{"compound": "MgPt2Ni", "space_group": "Cmmm", "method": "PBEsol", "volume [Å³ per atom]": 13.8}
{"compound": "TiMoAl2", "space_group": "Imm2", "method": "r2SCAN", "volume [Å³ per atom]": 15.5}
{"compound": "Ge2SeS", "space_group": "Pmc21", "method": "rev-vdW-DF2", "volume [Å³ per atom]": 22.8}
{"compound": "PSF3", "space_group": "Pmn21", "system": "at 1.5 gigapascals", "method": "PBEsol+D3", "volume [Å³ per atom]": 15.1}
{"compound": "WTi2Pt", "space_group": "P4/mmm", "method": "PBEsol", "volume [Å³ per atom]": 15.2}
{"compound": "Nb2CoAl8", "space_group": "P4/mmm", "method": "LDA", "volume [Å³ per atom]": 14.9}
{"compound": "Rb2PdH6", "space_group": "Fm-3m", "system": "-0.8% [110] uniaxial strain", "method": "r2SCAN", "volume [Å³ per atom]": 17.2}
{"compound": "Ag3AlGa2Se6", "space_group": "C2", "method": "SevenNet-0 (machine-learned potential)", "volume [Å³ per atom]": 25.7}
{"compound": "Ru3ZnSiGe", "space_group": "I4/mmm", "method": "r2SCAN", "volume [Å³ per atom]": 13.1}
{"compound": "Li3PSe3S", "space_group": "Cm", "method": "PBEsol", "volume [Å³ per atom]": 21.5}
{"compound": "BaZrAs2O8", "space_group": "C2/m", "method": "HSE06", "volume [Å³ per atom]": 16.3}
{"compound": "TiNbVW", "space_group": "F-43m", "system": "(001) biaxial strain, ε = -1.5%", "method": "PBEsol", "volume [Å³ per atom]": 15.3}
{"compound": "D022 TaPt3", "space_group": "I4/mmm", "method": "PBEsol", "volume [Å³ per atom]": 15.4, "experiment": "TaPt3 (Pmmn): volume 15.39 Å³/atom (diffraction)"}
{"compound": "K4Rb2Au4BrCl", "space_group": "I-4m2", "method": "mBEEF", "volume [Å³ per atom]": 33.5}
{"compound": "Si3Al5", "space_group": "Cmmm", "method": "PBEsol", "volume [Å³ per atom]": 15.3}
{"compound": "LaCuSnS3", "space_group": "P21/m", "method": "vdW-DF-cx", "volume [Å³ per atom]": 22.7}
{"compound": "CdSc2ZrO", "space_group": "P4/mmm", "method": "HSE06", "volume [Å³ per atom]": 17.5}
{"compound": "Mo6B3C", "space_group": "Amm2", "method": "MACE-MPA-0 (machine-learned potential)", "volume [Å³ per atom]": 11.2}
{"compound": "Nb2TiSnS8", "space_group": "P-1", "method": "rVV10", "volume [Å³ per atom]": 21.4}
{"compound": "SrLaAg2Sb2", "space_group": "P-3m1", "method": "LDA", "volume [Å³ per atom]": 26.0}
{"compound": "half-Heusler MgPtSb", "method": "HSE12s", "volume [Å³ per atom]": 20.5}
{"compound": "ZrTiSi2O8", "space_group": "I-4m2", "method": "MS1", "volume [Å³ per atom]": 10.5}
{"compound": "KAs3", "space_group": "I4/mcm", "method": "r2SCAN", "remark": "doubtful: it relaxed to a cell whose proportions differ from the given one's by over 8%", "volume [Å³ per atom]": 34.2}
{"compound": "In4AlP4As", "space_group": "Imm2", "system": "(010) biaxial strain, ε = +1.5%", "method": "PBEsol", "volume [Å³ per atom]": 25.3}
{"compound": "LaZnCd", "space_group": "P63/mmc", "method": "HSE06", "volume [Å³ per atom]": 25.3}
{"compound": "ZrPtPdIn", "space_group": "F-43m", "method": "HSE06", "volume [Å³ per atom]": 17.8}
{"compound": "Co4PtNi", "space_group": "P6/mmm", "system": "at 9 gigapascals", "method": "PBEsol", "volume [Å³ per atom]": 11.0}
{"compound": "Cs3Ag3Sb2", "space_group": "R-3m", "method": "r2SCAN", "volume [Å³ per atom]": 37.8}
{"compound": "orthorhombic Ag2SO4", "space_group": "Fddd", "method": "r2SCAN", "volume [Å³ per atom]": 13.6, "experiment": "volume 13.40 Å³/atom (diffraction)"}
{"compound": "CaInVF6", "space_group": "P312", "system": "-1.5% [0001] uniaxial strain", "method": "PET-OMat-S (machine-learned potential)", "volume [Å³ per atom]": 18.4}
{"compound": "Ta6C5", "space_group": "C2/m", "method": "r2SCAN", "volume [Å³ per atom]": 12.0}
{"compound": "CsMgTlF4", "space_group": "I4mm", "method": "r2SCAN+D3(BJ)", "volume [Å³ per atom]": 17.4}